1. CuAu-ordered Ga0.5Al0.5As (P-4m2, No. 115), uniaxially strained by -3.6% along [001]: DFT-PBEsol computed E_gap 0.90 eV
2. Nb2ZrC (P63/mmc): PET-OMat-S (machine-learned potential) formation energy -0.30 eV per atom
3. intermetallic LiAg (P4/nmm, No. 129), 2/2 superlattice: DFT-r2SCAN volume per atom 16.6 A^3/atom [experiment: LiAg (Pm-3m): volume 15.90 Å³/atom (diffraction)]
4. rock-salt HgS (Fm-3m): DFT-PBEsol crystallographic density Dx 9.474 g/cc, mean distance to the closest neighbouring atom 2.732 Å, cell parameter a 5.464 Å, shortest Hg nearest-neighbor distance 2.732 Å [experiment: HgS (red, hexagonal, P3121): density 8.17 g/cm³ (298 K)]
5. ordered In0.5Sc0.5N (P-4m2, No. 115), same cell size and shape as InGaN2: DFT-PBEsol hole effective mass (harmonic mean over directions) 0.961 mₑ
6. ZrAl (P4/mmm): PET-OMAD-S (machine-learned potential) (remark: doubtful: the cell and its end members may not have kept one structure) alloy formation energy referenced to the Fm-3m phases of zirconium and aluminum -482.6 meV/atom
7. B2 TaW: DFT-r2SCAN formation energy -0.10 eV per atom
8. intermetallic TaWCu2 (Fm-3m, No. 225): DFT-r2SCAN formation energy 0.43 eV per atom
9. alpha-beryllium sulfate: GLLB-SC computed smallest direct gap 11.58 eV
10. zinc-blende beryllium selenide (F-43m, No. 216), uniaxially strained by +1.2% along [110]: DFT-PBE computed E_gap 2.59 eV [experiment: unstrained BeSe (F-43m): band gap 4.2 eV]
11. ordered Mg0.5Hg0.5S (P-4m2, No. 115), -2% biaxial strain parallel to (001): DFT-r2SCAN me* 0.18 mₑ
12. VZrCSi (P4/mmm, No. 123): DFT-r2SCAN volume per atom 14.1 A^3/atom
13. rock-salt lithium iodide, uniaxially strained by +1% along [001]: PBE0 computed smallest direct gap 6.085 eV [experiment: unstrained LiI (NaCl structure, Fm-3m): band gap 6.1 eV]
14. zinc-blende GaP (F-43m): PBE+rVV10L (remark: doubtful) me* 0.32 mₑ [experiment: electron mass 0.35 m_e (zincblende)]
15. Al3BAs4 (P-43m, No. 215): DFT-PBEsol modulus of rigidity (Hill average) 48.54 GPa, E_Hill 121.9 GPa, frequency of the highest optical mode at Γ in the computed cell 527.8 cm^-1, energy relative to the composition-weighted average of AlAs and BAs in their F-43m forms 132.4 meV/atom, Poisson's ratio (Voigt–Reuss–Hill average) 0.255, empirical-model Hv 7.329 GPa
16. MgCu2-type SrAl2 (Fd-3m): DFT-r2SCAN density of states within about 0.2 eV of the Fermi energy 0.471 states/eV per atom, orientationally averaged unscreened plasma frequency 5.346 eV, orientationally averaged ρλ figure of merit 13.35 10⁻¹⁶ Ω m²